Calculated properties

At the HSE06+D3(BJ) level, Bi2Te3-type indium sesquitelluride (uniaxial [0001] strain of +1.2%) shows a volume per atom of 29.1 Å^3/atom. As measured, unstrained In2Te3 (F-43m) has a volume of 35.18 Å³/atom (diffraction).
According to r2SCAN+SOC, Gd₃ZrO (gadolinium zirconium oxide) (P-4m2) (uniaxial [001] strain of -4.5%) has a total magnetic moment per atom of 0.00 μB/atom.
According to r2SCAN, Sb₃Ga₂N₄As (R3m) has a calculated density of 5.503 g/cm³, an avg. NN distance r_NN of 2.089 Å, an a of 3.279 Å, a lattice parameter c of 61.81 Å and an average distance from the Sb site to the atoms in its nearest-neighbour shell of 2.373 Å.
At the LMBJ level, MnTe (Cmc21) (+1.6% uniaxial strain along [100]) shows a total magnetic moment per atom of 0.00 μB/atom.
According to PBEsol, Sr2AuAg (P4/mmm) has a volume per atom of 27.3 Å^3/atom.
At the AM05 level, ordered Si₀.₅Ge₀.₂₅Sn₀.₂₅ (P3m1) (biaxially strained by -3% in the (10-10) plane) shows a N(E) within ~0.2 eV of E_F of 0.148 states/eV per atom, an unscreened plasma energy averaged over polarisation directions of 1.817 eV and a direction-averaged resistivity scaling figure of merit (ρ_0λ) of 67.60 10⁻¹⁶ Ω m².
According to PBEsol, magnesium germanium nitride (R-3m) (uniaxial [11-20] strain of +1%) has a volume per atom of 9.5 Å^3/atom.
At the HSE06 level, WOBr₂I₂ (C2/m) (remark: doubtful) shows a calculated smallest valence-to-conduction band gap at the same k-point of 0.416 eV.
At the HSE06 level, AlGaNSb (P-4m2) shows a formation energy of -0.09 eV atom⁻¹.
At the r2SCAN0 level, SnPbZnMgS₄ (P2/m) shows a calculated smallest valence-to-conduction band gap at the same k-point of 1.479 eV.
At the r2SCAN level, Pb2Ge3C (Cm) (at 6 GPa) shows a lowest zone-center optical phonon frequency (negative if imaginary) of 34.61 cm-1.
At the PET-OMAD-S (machine-learned potential) level, Mg2Cd4SeSTe4 (C2) shows an aggregate shear-wave velocity V_S of 1.482 km s⁻¹ and a Debye temperature (elastic) of 164.9 K.